formula & symmetry & case & experimental value & theory & remark & result \\
\hline
USi2 & I41/amd & - & - & PBE+D3 & in its own antiferromagnetic order & net spin moment 0.00 μ_B/atom \\
Se3Zr & P2_1/m & - & - & DFT-r2SCAN & - & E_coh 4.55 eV atom⁻¹ \\
YAB (YAl3(BO3)4) & R32 & - & a = 9.295, c = 7.243 Å (diffraction) & rev-vdW-DF2 & - & lattice parameter along the a axis 9.333 Å; c 7.243 Å \\
calcite-type CCoO3 & - & - & a = 4.658, c = 14.958 Å (diffraction) & optB88-vdW & - & lattice parameter along the a axis 4.676 Å; c 14.803 Å \\
enargite-type Cu3PS4 & - & - & a = 7.282, b = 6.339, c = 6.075 Å (diffraction, on the paper's own axes) & rev-vdW-DF2 & - & lattice parameter along the a axis 7.243 Å; b-axis length 6.317 Å; c 6.069 Å \\
ClLiO4 & Pnma & - & formation enthalpy = -381 kJ/mol (298.15 K) & DFT (LDA) & - & formation enthalpy -0.94 eV atom⁻¹ \\
defect chalcopyrite HgIn2Se4 & - & - & volume = 28.00 Å³/atom (diffraction) & DFT-HSE06 & - & atomic volume 29.6 A^3/atom \\
IO7Sb5 & P2_1/c & - & - & vdW-DF3-opt2 & - & formation enthalpy -1.31 eV atom⁻¹ \\
Cl2NbS2 & C2/m & - & a = 6.278, b = 11.091, c = 6.693 Å (crystal structure determination, on the paper's own axes) & vdW-DF-cx & - & lattice parameter along the a axis 6.216 Å; b-axis length 11.058 Å; c 6.688 Å; β 110.80 ° \\
CdCl2-type CoCl2 & R-3m & - & cohesive energy = 3.47 eV per atom & DFT-r2SCAN & - & E_coh 3.44 eV atom⁻¹ \\
Ba2NiWO6 & Fm-3m & - & volume = 13.11 Å³/atom (diffraction) & r²SCAN+D4 & - & atomic volume 13.1 A^3/atom \\
AsSe3Tl3 & R3m & - & - & DFT-r2SCAN & - & formation enthalpy -0.39 eV atom⁻¹ \\
jeppeite (K2Ti6O13) & C2/m & on the r2SCAN structure & band gap = 3.5 eV (powder) & mBJ & - & calculated smallest valence-to-conduction band separation at the same k-point 3.83 eV \\
rock salt CZr & - & - & longitudinal speed of sound = 8.24 km/s (298 K), Debye temperature = 649 K (calorimetric, per gram-atom of alloy, low-temperature heat capacity) & PBE+D3 & - & P-wave velocity 8.29 km/s; transverse elastic wave velocity 5.05 km/s; Debye temperature θD 709 K \\
montebrasite (AlHLiO5P) & - & - & - & revPBE & - & formation enthalpy -2.18 eV atom⁻¹ \\
sillenite-type Bi12O20Ti & - & - & - & DFT (LDA) & - & formation enthalpy -1.64 eV atom⁻¹ \\